Simulation summary

PBE0 gives CdNiCl$_{4}$ [C2/m] a highest spin magnetic moment among all atomic sites of 1.705 μB. DFT (PBEsol) predicts that CaCd5O6 [P-62m] has a ΔH$_{f}$ of -1.36 eV atom⁻¹. WC gives TiTaO$_{4}$ [R-3m] a net magnetization of 0.16 Bohr magnetons per atom. DFT (PBEsol) gives HfTaGe$_{2}$ [P4/mmm] an atomic volume of 18.3 Å3/atom. SevenNet-0 (machine-learned potential) gives TiWCoAl3 [Amm2] (remark: doubtful: it relaxed to a cell whose proportions differ from the given one's by over 8%) a lowest q = 0 optical phonon frequency ν$_{opt}$ (minus sign if imaginary) of 91.52 1/cm. DFT (PBE) predicts that beta-SrSi2 [I41/amd] has a DOS near E$_{F}$ (about ±0.2 eV) of 0.284 states/eV per atom, a polycrystalline shear modulus in the Voigt-Reuss-Hill approximation of 37.89 GPa and an aggregate Young's modulus Y (VRH) of 91.82 GPa. HSE03 predicts that RuPBr [P-6m2] (at 1 GPa) has a calculated VBM–CBM gap of 0.00 eV. DFT (PBE) predicts that OI-HfO$_{2}$ (remark: doubtful: it includes the strain energy of another functional's geometry) has a ΔH$_{f}$ of -3.61 eV atom⁻¹. In the lab, HfO2 (phase not stated) shows a formation enthalpy of -1120 kJ/mol (298 K). PET-MAD-S 1.6 (machine-learned potential) gives In2AlNSb2 [I-4m2] (remark: without LO-TO splitting) a maximum zone-center phonon frequency (no LO-TO splitting) of 380 1/cm. DFT (PBE) gives ZrTaC$_{2}$ [P4/mmm] a calculated density of 10.25 g/cm³, an avg. NN distance r$_{NN}$ of 2.284 Å, a lattice parameter a of 3.241 Å, a length of lattice vector c of 4.569 Å and a mean distance d$_{avg}$ of the 6 nearest atoms from the Zr site of 2.289 Å. revPBE predicts that MgZn$_{3}$S$_{3}$Se [Pm] has an electron band mass of 0.18 m_0. PET-OMAD-S (machine-learned potential) predicts that α-Si$_{3}$N$_{4}$ has an atomic volume of 10.5 Å3/atom. As measured, Si3N4 (P31c) has a volume of 10.49 Å³/atom (diffraction). PET-MAD-S 1.6 (machine-learned potential) predicts that YAg$_{2}$ScH$_{8}$ [I-4] has a ΔH$_{f}$ of -0.25 eV atom⁻¹. MACE-MPA-0 (machine-learned potential) predicts that Bi3AlO6 [Imm2] (remark: without LO-TO splitting) has a maximum zone-center phonon frequency (no LO-TO splitting) of 615 1/cm. DFT (PBE) gives Hf$_{4}$Mo$_{3}$C$_{3}$N$_{4}$ [I4mm] a calculated density of 11.39 g/cm³, an avg. NN distance r$_{NN}$ of 2.169 Å, a lattice parameter a of 3.194 Å, a length of lattice vector c of 31.25 Å and a mean distance d$_{avg}$ of the 6 nearest atoms from the Mo site of 2.247 Å. DFT (PBE) gives olivine-type LiMnAsO$_{4}$ (+1% strain applied along the [001] axis) (remark: not the ground state) a maximum distance from As to its first-shell neighbors of 1.733 Å and an average transverse strain of -0.235 %. PBE+D2 gives β-NiAl (at 12 GPa) an atomic volume of 11.0 Å3/atom. As measured, NiAl (Pm-3m) at ambient pressure has a volume of 11.96 Å³/atom (diffraction). HSE06@PBE gives Cd2Zn2S3Se [P3m1] (+3% biaxial strain in the (0001) plane) a calculated E$_{g}$ (direct) of 1.808 eV. SevenNet-l3i5+D3(BJ) (machine-learned potential) gives GaAlN$_{2}$ [P3m1] (+1% strain applied along the [0001] axis) an atomic volume of 11.0 Å3/atom. DFT-LDA gives Sn$_{2}$CdO$_{3}$ [P4/nmm] an atomic volume of 17.7 Å3/atom. PET-OMat-S (machine-learned potential) gives InPtZn [Imma] (+1.2% strain applied along the [001] axis) an atomic volume of 17.9 Å3/atom. r2SCAN+rVV10 gives CoNiAl$_{2}$ [P4/mmm] (+3% (001) biaxial strain) a net magnetization of 0.18 Bohr magnetons per atom. DFT (PBEsol) predicts that InLiO [P4/mmm] (at 5 GPa) has a relative volume change of -5.828 %. PBE+D3(BJ) gives GeSi$_{2}$O$_{6}$ [C222] (-2.25% [001] uniaxial strain, lateral dimensions fixed) a calculated E$_{g}$ (direct) of 4.659 eV.